First-principles data

Task: estimate the r2SCAN result for Y4AsSbBi2 (P2/m).
Answer: volume 29.4 Å³ per atom

Q: What does r2SCAN give for rhombohedral Ba2SrNb2O8 (R-3m, rhombohedral)?
A: The volume is 17.0 Å³ per atom.

Task: estimate the GAM result for Ag2BiAsO6 (C2).
Answer: volume 14.8 Å³ per atom

Task: estimate the HSE06 result for YbNi4Cd (F-43m) (-2% biaxial strain in the (111) plane).
Answer: volume 13.9 Å³ per atom

Q: What does PBEsol give for trigonal TaTi2C2N (P3m1, trigonal)?
A: The volume is 10.1 Å³ per atom.

Task: estimate the LDA result for 1T-silicon ditelluride.
Answer: volume 26.3 Å³ per atom

Experiment gives unstrained PdSi (Pnma) a volume of 14.65 Å³/atom (diffraction).
Q: What does r2SCAN give for MnP-type palladium monosilicide (Pnma, orthorhombic) (-3.6% equibiaxial strain in (100))?
A: The volume is 14.3 Å³ per atom.

Task: estimate the r2SCAN result for trigonal InGa2N2As (P3m1, trigonal) (+1.2% equibiaxial strain in (10-10)).
Answer: volume 16.5 Å³ per atom

Q: What does HSE06 give for orthorhombic Zn2Al (Cmcm, orthorhombic)?
A: The volume is 16.4 Å³ per atom.

Task: estimate the r2SCAN result for hexagonal Au5Se (P-62m, hexagonal).
Answer: volume 18.1 Å³ per atom

Q: What does PBEsol give for MnSbO2I (P21/m) (remark: not the ground state)?
A: The volume is 20.4 Å³ per atom.

Q: What does r2SCAN give for orthorhombic Ti2VGe2Si4 (C222, orthorhombic)?
A: The volume is 14.1 Å³ per atom.

Task: estimate the r2SCAN result for orthorhombic calcium peroxide (CaO2) (Pna21, orthorhombic) (-3% equibiaxial strain in (001)).
Answer: volume 12.0 Å³ per atom

In the lab, SrSnO3 (Pnma) shows a volume of 13.07 Å³/atom (diffraction).
Task: estimate the HSE06 result for SrSnO3 (Imma).
Answer: volume 13.2 Å³ per atom

In the lab, Cs2O (R-3m) shows a volume of 33.10 Å³/atom (diffraction).
Q: What does PET-OMAD-S (machine-learned potential) give for tetragonal cesium oxide (Cs2O) (P42/mnm, tetragonal)?
A: The volume is 34.1 Å³ per atom.

Measurements on Y2C (R-3m) find a volume of 22.71 Å³/atom (diffraction).
Q: What does PET-OMAD-S (machine-learned potential) give for anti-CdCl2-type diyttrium carbide?
A: The volume is 22.2 Å³ per atom.